{"compound": "TaNbPd4", "space_group": "C2/m", "method": "WC", "remark": "doubtful: it includes the strain energy of another functional's geometry", "energy of mixing from TaPd2 and NbPd2 in the Immm structure [meV/atom]": 0.592}
{"compound": "AgPt₇", "space_group": "Fm3̄m, No. 225", "system": "fixed Pt₇Ni cell", "method": "WC", "calculated band gap [eV]": 0.00}
{"compound": "K2TlTaSe4", "space_group": "I-42m", "method": "PBEsol", "static dielectric constant": 12.7}
{"compound": "Fe₂Ni", "space_group": "Fd3̄m, No. 227", "method": "r²SCAN", "remark": "doubtful; without LO-TO splitting", "highest zone-center phonon [cm⁻¹]": 486}
{"compound": "MgPd", "space_group": "R3̄m, No. 166", "method": "PBEsol", "calculated band gap [eV]": 0.00}
{"compound": "CaFeOS", "space_group": "P21", "experiment": "CaFeOS (polar hexagonal layered, CaZnOS type, P63mc): band gap = 1.43 eV (powder, diffuse reflectance UV-visible spectroscopy)", "method": "TASK", "calculated band gap [eV]": 1.17}
{"compound": "Ga5P3As2", "space_group": "I-4m2", "system": "on the lattice of In5P3As2", "method": "r²SCAN", "mean distance to the nearest neighbour [Å]": 2.581, "mean distance from the Ga site to its 4 nearest neighbours [Å]": 2.592}
{"compound": "BiAsTe2S", "space_group": "P2/m", "method": "PET-MAD-S 1.6+D3(BJ) (machine-learned potential)", "bulk modulus [GPa]": 28}
{"compound": "CaGeIr₂Ti", "space_group": "I4̄m2, No. 119", "method": "LDA", "formation energy [eV per atom]": -0.69}
{"compound": "Ag4InGaO8", "space_group": "I-4", "method": "MACE-MPA-0 (machine-learned potential)", "formation energy [eV per atom]": -0.68}
{"compound": "Ge₂PdTa", "space_group": "P4/nmm, No. 129", "method": "PBEsol", "density of states within about 0.2 eV of the Fermi level [states/eV per atom]": 0.529, "shear modulus (Hill average) [GPa]": 79.75, "Young's modulus (Hill average) [GPa]": 206.8, "elastic constant C11 [GPa]": 251.1, "elastic constant C12 [GPa]": 147.9, "elastic constant C13 [GPa]": 121.3}
{"compound": "BCu₂GaSe₄", "space_group": "I4̄, No. 82", "method": "WC", "formation energy [eV per atom]": -0.29}
{"compound": "AuCo₄Lu", "space_group": "F4̄3m, No. 216", "method": "WC", "magnetic moment [μB per atom]": 0.94}
{"compound": "Ti4Pt4Pb3Si", "space_group": "Amm2", "method": "HSE06", "calculated band gap [eV]": 0.90}
{"compound": "CsLaSeTe", "space_group": "R3m, No. 160", "method": "MS-B86bl", "electron effective mass [electron masses]": 0.64}
{"compound": "GaS₃Sb", "space_group": "R3c, No. 161", "method": "DD-r2SCANH", "calculated band gap [eV]": 1.19}
{"compound": "Zn3Ge", "space_group": "Pm-3m", "method": "rev-vdW-DF2", "volume [Å³ per atom]": 16.6}
{"compound": "InMg₂Nb", "space_group": "P4/mmm, No. 123", "method": "SOGGA11", "remark": "without LO-TO splitting", "highest zone-center phonon [cm⁻¹]": 274}
{"compound": "Na2YAsO4", "space_group": "P2/m", "method": "vdW-DF2", "transverse speed of sound in a polycrystal [km/s]": 3.522, "elastic Debye temperature [K]": 484.9}
{"compound": "CoHfZn", "space_group": "Cmcm, No. 63", "system": "uniaxial strain ε = -0.75% along [100]", "method": "rMS-RPBEl", "volume [Å³ per atom]": 14.8}
{"compound": "Al₃Ru₂", "space_group": "P3̄m1, No. 164", "method": "HSE06", "lowest optical phonon at the zone centre (negative if imaginary) [cm⁻¹]": 146.2}
{"compound": "AsGa₄NP₂", "space_group": "Cm, No. 8", "system": "(001)-plane biaxial strain: -1.2%", "method": "r²SCAN", "volume [Å³ per atom]": 18.0}
{"compound": "YScAl2N4", "space_group": "C2/m", "system": "+1.2% biaxial strain in the (010) plane", "method": "r²SCAN", "static dielectric constant": 34.5}
{"compound": "ordered Mo₀.₂₅W₀.₇₅Se₃", "space_group": "R3̄, No. 148", "method": "r²SCAN", "density [g/cm³]": 7.433, "mean distance to the nearest neighbour [Å]": 2.479, "lattice constant a [Å]": 12.63, "lattice constant c [Å]": 7.740, "mean distance from W to its 6 nearest neighbours [Å]": 2.482, "mean distance from Mo to its 6 nearest neighbours [Å]": 2.488}
{"compound": "AlP", "space_group": "P4₂/mnm, No. 136", "system": "(100)-plane biaxial strain: -1.5%", "experiment": "unstrained AlP (F-43m): band gap = 2.45 eV (300 K, indirect)", "method": "PBEsol", "calculated band gap [eV]": 1.67}
{"compound": "AgAu₅Zn₄", "space_group": "C2/m, No. 12", "method": "PBEsol", "mean distance from Au to its 12 nearest neighbours [Å]": 2.843, "mean distance from Ag to its 12 nearest neighbours [Å]": 2.808}
{"compound": "L12 NbRh₃", "experiment": "volume = 14.34 Å³/atom (diffraction)", "method": "r²SCAN", "volume [Å³ per atom]": 14.4}
{"compound": "ordered ZrS₀.₅Se₀.₅Te", "space_group": "P3m1, No. 156", "system": "uniaxial strain ε = -0.8% along [112̄0]", "method": "HSE06+D3(BJ)", "density of states within about 0.2 eV of the Fermi level [states/eV per atom]": 0.187, "energy relative to the unstrained cell [meV/atom]": 0.494, "uniaxial stress, positive in tension [GPa]": -0.637}
{"compound": "GeO₈Zr₃", "space_group": "I4̄2m, No. 121", "system": "(110)-plane biaxial strain: -2%", "method": "r2SCAN+D3(BJ)-ATM", "calculated band gap [eV]": 4.40}
{"compound": "AgLaNiZn", "space_group": "R3m, No. 160", "method": "HSE06", "lowest optical phonon at the zone centre (negative if imaginary) [cm⁻¹]": 87.80}
{"compound": "InLiMg₂Se₄", "space_group": "Cm, No. 8", "method": "PBEsol", "hole mass (harmonic mean over directions) [m_e]": 0.585}
{"compound": "AsGaS₄", "space_group": "I4̄, No. 82", "system": "under 4.5 GPa", "method": "PBEsol", "lowest optical phonon at the zone centre (negative if imaginary) [cm⁻¹]": 90.10, "mean electronic relative permittivity": 8.384, "long-wavelength refractive index (mean over directions)": 2.896, "birefringence (extraordinary less ordinary index)": 0.150}